Calculations on cesium cobalt trichloride in P63/mmc, No. 194 with LDA yield an electronic density of states near the Fermi level (within about 0.2 eV) of 0.916 states/eV per atom, a near-E_F spin polarization of -99.77 % and a highest spin magnetic moment among all atomic sites of 2.449 μ_B. In experiments on CsCoCl3 (P63/mmc), the ordered moment is 3.11 μB (for Co, extrapolated to 0 K, by neutron diffraction, on a single crystal).
Calculations on Co4B3 in C2/c, No. 15 (+1% strain applied along the [001] axis) with PBE yield a lattice parameter a of 6.288 Å, a length of lattice vector b of 4.886 Å, a c of 7.723 Å, a ρ of 7.649 g cm⁻³, an average nearest-neighbor distance ⟨d_NN⟩ of 1.968 Å and a shortest Co–neighbor distance in the first coordination shell of 2.011 Å.
Calculations on MgSnSeTe in P-6m2, No. 187 (P = 1.5 GPa) with r²SCAN+rVV10 yield a volume of 34 A^3/atom.
Calculations on In3NPAs in P3m1, No. 156 with LDA (remark: without LO-TO splitting) yield a highest Γ-point phonon frequency of 500 cm-1.
With PBE, we obtain for CoPd2Ni in P4/mmm, No. 123 ((110) biaxial strain, ε = +1.5%) a volume of 14 A^3/atom.
With r2SCAN, we obtain for WOsP4 in Cm (remark: doubtful: it includes the strain energy of another functional's geometry) a formation energy per atom of -0.3 eV/atom.
Calculations on HZO in R-3m, No. 166 with MACE-MPA-0 (machine-learned potential) (remark: without LO-TO splitting) yield a highest Γ-point phonon frequency of 574 cm-1.
Calculations on ZrIn8 in I4/mmm, No. 139 with LDA yield an electronic density of states near the Fermi level (within about 0.2 eV) of 0.732 states/eV per atom.
Calculations on CsCl-type cesium fluoride in Pm-3m, No. 221 with PBEsol yield a ρ of 5.477 g cm⁻³, an average nearest-neighbor distance ⟨d_NN⟩ of 3.104 Å, a lattice parameter a of 3.585 Å and an average distance from the F site to its 8 nearest neighbors of 3.104 Å. Experiment gives CsF (Fm-3m) a density of 4.64 g/cm³ (single crystal).
With LDA, we obtain for ZnTiTeO6 in Cm, No. 8 an average distance from the Te site to its 6 nearest neighbors of 1.930 Å.
With PBE, we obtain for cubic BTO (+3% strain applied along the [001] axis) an elastic strain energy of 7.500 meV/atom and a uniaxial stress (tension positive) of 5.841 GPa.
With r²SCAN+D3(BJ), we obtain for CdZnTe2 in P3m1, No. 156 (remark: doubtful: it includes the strain energy of another functional's geometry) a formation energy per atom of -0.5 eV/atom.
Calculations on Na2CoSnO4 in C2/m, No. 12 ((001) biaxial strain, ε = -1%) with PET-OMat-S (machine-learned potential) yield an elastic strain energy of 1.413 meV/atom and an average in-plane stress (σ_xx + σ_yy)/2 (tensile > 0) of -1.977 GPa.
Calculations on In3GaSe3S in P3m1, No. 156 (ε_biax = -4.5% in the (0001) plane, all other strains zero) with PET-OMat-S+D3(BJ) (machine-learned potential) yield a minimum optical phonon frequency ω_min at the Γ point (imaginary modes negative) of 21.27 cm-1.
With PBE, we obtain for Ba2BiSbO6 in Fm-3m, No. 225 ((001) biaxial strain, ε = +1.2%) a harmonic mean of the directional hole effective masses of 0.671 m₀, an elastic strain energy of 3.342 meV/atom and an average in-plane stress (σ_xx + σ_yy)/2 (tensile > 0) of 2.928 GPa.
Calculations on PtNiSi in F-43m, No. 216 (P = 15 GPa) with PET-OMat-S (machine-learned potential) yield a volume of 14 A^3/atom.
With revPBE, we obtain for GaSc2In2N5 in R3m, No. 160 a calculated minimum direct band gap of 1.665 eV.
Calculations on monoclinic tungsten(VI) oxide in P21/c, No. 14 with HSE06@PBE yield a calculated band-gap energy of 2.8 eV. Measurements on it find a band gap of 2.8 eV (n-type).
Calculations on anatase-type SnO2 in I41/amd (at 9 GPa) with WC yield an average electron effective mass of 0.22 m₀. Experimentally, SnO2 (P42/mnm) at ambient pressure has an electron mass of 0.3 m_e (density-of-states).
Calculations on H2Mg2SiO5 in Imm2 (+2% biaxial strain in the (001) plane) with MACE-MPA-0+D3(BJ) (machine-learned potential) yield a volume of 12 A^3/atom.
Calculations on Ba2Sc4ZrTiO12 in Pm with BLYP (remark: doubtful) yield a harmonic mean of the directional hole effective masses of 1.855 m₀.
With PBE, we obtain for CdCuAl4O8 in F-43m, No. 216 a volume of 10 A^3/atom.
With HSE06, we obtain for WMoS4 in P-6m2, No. 187 a calculated minimum direct band gap of 1.956 eV. In experiments on WMoS4 (alloy, P63/mmc), the smallest direct gap is 1.92 eV (80 K, reflectance).
Calculations on an ultrathin sheet of tungsten disulphide with HSE06 yield a calculated minimum direct band gap of 2.478 eV.